DFT results

Q: What does PBE+D3 give for PbGeCS in P3m1 (-1.5% biaxial strain in the (0001) plane, other dimensions held)?
A: The computed band gap is 0.00 eV.

Q: What does HSE06@PBE give for ordered Ga$_{0.6}$Al$_{0.4}$P in Cm ([100] axis strained uniaxially by -1%)?
A: The computed band gap is 2.14 eV.

Q: What does PBE give for intermetallic TiWRh$_4$ in F$\bar{4}$3m?
A: The computed band gap is 0.00 eV.

Task: estimate the PBEsol result for YbTiWO$_6$ (ytterbium titanium tungsten oxide) in P4mm (at the lattice parameters of YbHfWO$_6$) (remark: doubtful; 4f levels left out).
Answer: computed band gap 0.29 eV

Task: estimate the LDA result for ZrSiC$_2$ in Cm ([001] axis strained uniaxially by -1%).
Answer: computed band gap 0.24 eV

Q: What does PBE give for NbTiC$_2$ (niobium titanium carbide) in P4/mmm?
A: The computed band gap is 0.00 eV.

Task: estimate the PBE0@PBE result for ordered In$_{0.75}$Ga$_{0.25}$Se in P3m1 (+1% [0001] uniaxial strain, lateral dimensions fixed).
Answer: computed band gap 1.68 eV

Task: estimate the SCAN result for HfSiC2 in P63mc (-2.25% biaxial strain in the (0001) plane).
Answer: computed band gap 0.96 eV

Q: What does PBEsol give for ordered Mg$_{0.75}$Cd$_{0.25}$O in Pm$\bar{3}$m (-1% isotropic strain within the (111) plane)?
A: The computed band gap is 1.04 eV.

Task: estimate the PBEsol+D3(BJ) result for BiSbS$_3$ in Cm.
Answer: computed band gap 0.56 eV

Q: What does PBE give for intermetallic NbMo$_7$ in Im$\bar{3}$m?
A: The computed band gap is 0.00 eV.

Q: What does vdW-DF give for intermetallic TaVW$_2$ in Pmmm (at the lattice parameters of TaTiW$_2$)?
A: The computed band gap is 0.00 eV.

Task: estimate the BLYP result for Al$_3$Ga$_3$P$_4$As$_2$ in Pmm2.
Answer: computed band gap 1.18 eV

Task: estimate the PBEsol result for K$_3$ClI$_2$ in P$\bar{3}$m1 (-2.4% isotropic strain within the (11$\bar{2}$0) plane).
Answer: computed band gap 3.83 eV

Q: What does LDA give for ordered Si$_{0.5}$Ge$_{0.5}$ in R3m (+1% isotropic strain within the (0001) plane)?
A: The computed band gap is 0.20 eV.
As measured, Si0.5Ge0.5 (alloy, amorphous) has an optical gap of 1.43 eV (film, hydrogenated a-Si,Ge:H, about 50 at.% Ge, magnetron sputtered, Tauc plot).

Q: What does r2SCAN+rVV10 give for PtSTe in R3m?
A: The computed band gap is 0.00 eV.

Q: What does WC give for ordered Mg$_{0.375}$Zn$_{0.625}$O in Cm ([100] axis strained uniaxially by -1.5%)?
A: The computed band gap is 1.45 eV.

Task: estimate the PBE result for Fe5Ni2Pt in Pm (at 6 GPa).
Answer: computed band gap 0.00 eV

Task: estimate the HSE06@PBE result for RbLaAu$_4$O$_8$ (rubidium lanthanum gold oxide) in I$\bar{4}$ (-3.6% isotropic strain within the (001) plane).
Answer: computed band gap 2.99 eV

Task: estimate the PBE result for CdS in P63mc (-0.75% uniaxial strain along [0001]).
Answer: computed band gap 1.18 eV
In the lab, unstrained CdS (phase not stated) shows a band gap of 2.4 eV (bulk crystal).

Task: estimate the LDA result for alpha-cristobalite GaPO$_4$ ([010] axis strained uniaxially by +1.6%).
Answer: computed band gap 4.33 eV
As measured, unstrained GaPO4 (P3121) has a band gap of 7.1 eV.

Q: What does PBE give for Ga$_4$PAs$_2$Sb in R3m?
A: The computed band gap is 0.00 eV.

Task: estimate the HSE06+D3(BJ) result for GeSiS2Se2 in P1 (P1 order with 67% unlike pairs).
Answer: computed band gap 2.91 eV

Q: What does SCAN give for Ga$_3$In$_3$N$_4$As$_2$ in P3m1 (+1% isotropic strain within the (10$\bar{1}$0) plane)?
A: The computed band gap is 0.00 eV.

Task: estimate the r2SCANh result for CuSbPBr in P3m1.
Answer: computed band gap 0.58 eV

Q: What does GLLB-SC give for AlIn$_3$P$_3$As in Aem2?
A: The computed band gap is 1.85 eV.

Task: estimate the WC result for intermetallic CoCuSn$_2$ in P$\bar{3}$m1 (-1% isotropic strain within the (11$\bar{2}$0) plane).
Answer: computed band gap 0.00 eV

Q: What does vdW-DF2 give for GaBN$_2$ in Pmm2?
A: The computed band gap is 2.66 eV.

Task: estimate the PBE result for FeCo$_2$CSn in P4/mmm (+0.75% isotropic strain within the (001) plane).
Answer: computed band gap 0.00 eV

Q: What does GW (G0W0@PBE) give for rhombohedral TiBaO$_3$ (-1.5% [0001] uniaxial strain, lateral dimensions fixed)?
A: The computed band gap is 4.12 eV.
In experiments on unstrained TiBaO3 (perovskite), the band gap is 3.4 eV (thermal gap (electron-hole ionisation enthalpy), extrapolated to 0 K).

Task: estimate the HSE06@PBE result for a two-dimensional structure of ordered W$_{0.5}$Mo$_{0.5}$S$_2$.
Answer: computed band gap 2.38 eV

Task: estimate the PBEsol result for CrTiHfN$_3$ (chromium titanium hafnium nitride) in P3m1 ([0001] axis strained uniaxially by -1.2%).
Answer: computed band gap 0.00 eV